- NaGeP [P3m1], neutral germanium vacancy defect, pure-element reservoirs, 72-atom supercell: DFT (PBEsol) defect formation enthalpy ΔH_f 2.5 eV
- Ge3AsO4F3 [R3]: r²SCAN+rVV10 strong-absorption onset (α = 10 μm⁻¹) 4.443 eV, reflectivity at 589 nm 9.943 %, index of refraction at 589 nm 1.921, k (589 nm) 0.000, index of refraction at 193 nm 2.083, k (193 nm) 0.778
- SiTe [R-3m]: hybrid DFT (HSE06) (remark: doubtful) N(E) within ~0.4 eV of E_F 0.202 states/eV per atom
- MoCr8, (101) film, about 8 Å thick ({310} on the underlying cubic axes), with Fe for the outermost Cr: DFT (r2SCAN) (remark: doubtful) net spin moment 0.6 μB per atom
- RuNi4Ga5 [P4/mmm], (110) surface, 6.2 Å film: DFT (r2SCAN) work function φ 4.8 eV
- AgTaS3 [Cmcm]: DFT (r2SCAN) (remark: doubtful: the average over energy may be far from the value at the Fermi level itself, and can even change the other way) N(E) within ~0.4 eV of E_F 0.039 states/eV per atom
- Hf3Zr3In [P63/m], neutral hafnium vacancy defect, 28 atoms per supercell: DFT (r2SCAN) N(E) within ~0.4 eV of E_F 0.927 states/eV per atom
- NdZnAsO (1 0 0) [P4/nmm], film 4.0 angstroms in thickness: EV93 maximum site-projected spin moment 2.909 μ_B
- HfZr2NbN4 [P4/mmm]: PET-OMat-S (machine-learned potential) V/N 12 Å^3/atom
- CrIr5 [Cmmm], manganese atom occupying a chromium lattice site, 1/6 substitution: hybrid DFT (HSE06) N(E) within ~0.4 eV of E_F 0.593 states/eV per atom, spin polarisation near the Fermi level 18.56 %, net spin magnetic moment per cell 8.185 μ_B, maximum site-projected spin moment 4.056 μ_B
- EuGa4 (1 0 0) [I4/mmm], film 6.5 angstroms in thickness: DFT (PBEsol) calculated electronic band gap 0.0 eV
- scheelite-type CaMoO4, lutetium atom occupying a calcium lattice site, Lu doping level: 25%: LC-ωPBE (remark: doubtful: the cells may be in different spin or electronic states, so their differences needn't come from the stated change) calculated widest band gap in the vicinity of the Fermi level 6.918 eV; vs lab value: undoped CaMoO4 (tetragonal scheelite, I41/a): band gap = 3.79 eV (powder, UV-vis diffuse reflectance)
- SrBi2O4 [C2/m], palladium atom occupying a bismuth lattice site (site 2 of 2), Pd doping level: 25%: r²SCAN+rVV10 net spin magnetic moment per cell 1 μ_B, maximum site-projected spin moment 0.376 μ_B
- CuAl2Se3I [Cm], (010) surface, 3.9 Å film: r²SCAN+D3(BJ)-ATM calculated minimum direct energy gap 2.021 eV
- In2Te5(II), atomically thin sheet, 1L: MS-PBEl ionization energy 5.1 eV
- Ta2MoFe [Fm-3m]: DFT (PBEsol) (remark: doubtful) Fermi velocity averaged over the Fermi surface 3.214 10⁵ m/s
- WMoC [P-3m1]: MACE-MPA-0 (machine-learned potential) shear modulus (VRH average) 109.6 GPa, Young's modulus (Voigt–Reuss–Hill average) 289.4 GPa, second-order elastic constant C11 402.9 GPa, second-order elastic constant C12 168.4 GPa, second-order elastic constant C13 209.9 GPa, second-order elastic constant C33 443.1 GPa
- MnFe4Ni [Amm2]: MEAM (force field) lowest zone-center optical phonon frequency (negative if imaginary) 91.61 1/cm
- Co3CuAl4 [P2/m]: DFT (PBEsol) (remark: without LO-TO splitting) top zone-centre optical mode 408 1/cm
- Li3SbNi2O6 [C2/m], neutral nickel vacancy defect, 36 atoms per supercell: r²SCAN0 calculated widest band gap in the vicinity of the Fermi level 1.861 eV, calculated HOMO-LUMO gap 0.000 eV, net spin magnetic moment per cell 8 μ_B, maximum site-projected spin moment 1.760 μ_B
- SrNi4In2 [I4/mcm], tin atom occupying an indium lattice site, 1/8 substitution: DFT (r2SCAN) N(E) within ~0.4 eV of E_F 0.874 states/eV per atom
- BaBi2F12 [P-1], sheet, 2 layers: PBEsol+D3(BJ) electron affinity (EA) 7.6 eV
- TiNiAl2, film, in (001) orientation,, around 12 Å in thickness, indices relative to the ordered structure's axes: DFT (PBEsol) unit-cell parameter a 3.951 Å, lattice constant b 9.227 Å, average distance from each atom to its closest neighbor 2.412 Å, geometric thickness (center to center of the outermost atoms) 11.82 Å
- Sc2VAsO8 [I-4m2]: PET-OMat-S+D3(BJ) (machine-learned potential) second-order elastic constant C44 49.44 GPa, highest zone-center phonon frequency of the computed cell 904.5 1/cm, VRH Poisson's ratio 0.332, v_L (polycrystal) 7.572 km/s, transverse elastic wave velocity in the polycrystal 3.796 km/s, Debye temperature (elastic) 555.9 K
- NbCrGaC [P63mc]: DFT (PBEsol) compression modulus 190 GPa
- Ru4Co5 [I4/mmm]: MACE-MPA-0 (machine-learned potential) formation energy 0.2 eV per atom
- Ti4Ru (10-10) [R-3m], film 6.4 angstroms in thickness: DFT (PBEsol) N(E) within ~0.2 eV of E_F 1.438 states/eV per atom
- Cs2MnCl6 [Fm-3m], (110) surface, 3.6 Å film: PBEsol+SOC net spin moment 0.3 μB per atom
- Ti2Ni2Ga [P4/mbm], neutral Ga-on-Ti antisite, 30-atom cell: rMS-RPBEl N(E) within ~0.4 eV of E_F 0.626 states/eV per atom
- Hf2Ti2S5Se3 [Pm], neutral Cu interstitial, 24-atom cell, from the pure elements: HSE06+D3(BJ) (remark: doubtful: it includes the strain energy of another functional's geometry) defect formation enthalpy ΔH_f 0.1 eV
- MnRuP4 [P2/m]: DFT (PBEsol) V/N 14 Å^3/atom
- HfTeSe4, sulfur atom occupying a selenium lattice site (next to 2 Hf and 1 Te) in a sheet, 1/24 substitution: optPBE-vdW electron affinity (EA) 4.8 eV